Computed values

Task: estimate the AFQMC on the volume (with the RPA's size correction and r2SCAN+rVV10's curve) result for Rb2SeCl6 [Fm-3m].
Answer: volume from auxiliary-field quantum Monte Carlo 26.59 A^3/atom and B0 (AFQMC) 18 GPa
As measured, it has a volume of 27.59 Å³/atom (diffraction).

Q: What does AFQMC on the volume (with the RPA's size correction and r2SCAN's curve) give for the magnesium beryllium phosphide MgBe₂P₂ [P3̄m1, #164]?
A: The volume from auxiliary-field quantum Monte Carlo is 14.24 A^3/atom and the B0 (AFQMC) is 95 GPa.

Q: What does AFQMC on the volume (with the RPA's size correction and r2SCAN's curve) give for the lithium strontium calcium nitride Li₂SrCaN₂ [P4̄m2, #115]?
A: The volume from auxiliary-field quantum Monte Carlo is 16.75 A^3/atom and the B0 (AFQMC) is 55 GPa.

Q: What does AFQMC on the volume (with the RPA's size correction and r2SCAN+rVV10's curve) give for the tin fluoride SnF₄ [I4/mmm, #139]?
A: The volume from auxiliary-field quantum Monte Carlo is 12.73 A^3/atom.
In the lab, it shows a volume of 13.01 Å³/atom (diffraction).

Q: What does AFQMC on the volume (with the RPA's size correction and r2SCAN's curve) give for AlB₄O₆N [P6₃mc, #186]?
A: The volume from auxiliary-field quantum Monte Carlo is 7.53 A^3/atom and the B0 (AFQMC) is 281 GPa.

Q: What does AFQMC on the volume (with the RPA's size correction and r2SCAN's curve) give for corundum (Al₂O₃)?
A: The volume from auxiliary-field quantum Monte Carlo is 8.58 A^3/atom and the B0 (AFQMC) is 250 GPa.
As measured, Al2O3 (R-3c) has a volume of 8.47 Å³/atom (300 K, diffraction) and a bulk modulus of 253 GPa (trigonal).

Q: What does AFQMC on the volume (with the RPA's size correction and r2SCAN's curve) give for BaSrZrTiN₄ [P4mm, #99]?
A: The volume from auxiliary-field quantum Monte Carlo is 16.34 A^3/atom and the B0 (AFQMC) is 106 GPa.

Q: What does AFQMC on the volume (with the RPA's size correction and r2SCAN's curve) give for Ba₂SrTeO₆ [R3̄, #148]?
A: The volume from auxiliary-field quantum Monte Carlo is 15.75 A^3/atom and the B0 (AFQMC) is 112 GPa.